Within r²SCAN, oldhamite (CaS) (at 6 GPa) is found to have a m.p. of 3533 K. In experiments on CaS (Fm-3m) at ambient pressure, the melting point is 2797 K (CRC Handbook value).